* CdCl2-type CoCl2 (R-3m), +1.6% uniaxial deformation along [11-20]: vdW-DF-cx maximum spin magnetic moment on a single atom 2.453 μ_B, strain energy -0.056 meV atom⁻¹, longitudinal stress in uniaxial tension (+) or compression (−) 0.178 GPa [expt.: unstrained CoCl2 (rhombohedral, R-3m): ordered moment 3.1 μB (for Co, neutron diffraction)]
* ordered Rb1.5Na0.5CoF4 (P-3m1): PBE+U formation enthalpy -2.70 eV/atom
* Ga3AsP2O12 (C2), biaxially strained by +1.6% in the (001) plane: CHGNet 0.3.0 (machine-learned potential) strain energy 0.646 meV atom⁻¹, average in-plane normal stress (+ tensile, − compressive) 0.418 GPa
* Pb2Pd3As (R-3m): DFT-PBE D_calc 11.22 g/cm3, avg. NN distance rNN 2.737 Å, a-axis length 5.886 Å, cell length c 11.96 Å, ⟨d⟩ from the As site to its 6 NNs 2.620 Å
* MnP-type ZrTe (Pnma), -0.5% uniaxial deformation along [100]: DFT-PBE a-axis length 7.372 Å, unit-cell edge length b 3.792 Å, cell length c 7.020 Å, D_calc 7.406 g/cm3, avg. NN distance rNN 2.877 Å, minimum first-shell coordination distance d_min of Zr 2.877 Å [expt.: ZrTe (Pnma): a = 7.391, b = 3.772, c = 6.943 Å (293 K, diffraction, on the paper's own axes)]
* ordered InSbSe0.5Te2.5 (Cm): PBE+D3(BJ) formation enthalpy -0.22 eV/atom
* CrOBr, sheet: DFT-r2SCAN average electron effective mass 1.16 m_e
* ordered Cd0.75Hg0.25S0.75Se0.25 (P3m1): DFT-PBE cell volume per atom 27.2 Å³/atom
* ordered Hf0.25Zr0.75Se1.5S0.5, sheet: HSE06@PBE valence band maximum below the vacuum level 6.06 eV
* BaPbRu2O6 (P4/mmm): DFT-r2SCAN spin polarisation in the vicinity of the Fermi level -56.36 %
* InTe (P63/mmc): DFT-PBEsol incompressibility 32 GPa [expt.: InTe (I4/mcm): bulk modulus 28.7 GPa (high-pressure diffraction)]
* Zr2VWSe8, sheet, on the lattice of Zr2VWS8: DFT-PBEsol work function 5.01 eV
* Li2PdO2 (Immm): DFT-PBEsol a-axis length 2.988 Å, unit-cell edge length b 3.776 Å, cell length c 9.077 Å, D_calc 4.939 g/cm3, avg. NN distance rNN 1.951 Å, minimum first-shell coordination distance d_min of Li 1.933 Å [expt.: a = 2.975, b = 3.74, c = 9.354 Å (diffraction, on the paper's own axes), density 4.85 g/cm³ (Li2CuO2 type, single crystal, X-ray density, single-crystal X-ray diffraction)]
* PtPdSi2 (Pmc21), +1% uniaxial deformation along [001]: rev-vdW-DF2 cell volume per atom 15.3 Å³/atom
* La2ScAlO6 (Pm): PET-OMat-S (machine-learned potential) incompressibility 89 GPa
* BiIn2SbTe6, sheet, uniaxially strained by +2% along a shortest lattice vector, transverse dimensions unchanged: DFT-PBEsol (remark: doubtful: the gap is so narrow that the bands may be crossed or inverted) theoretical direct band gap 0.135 eV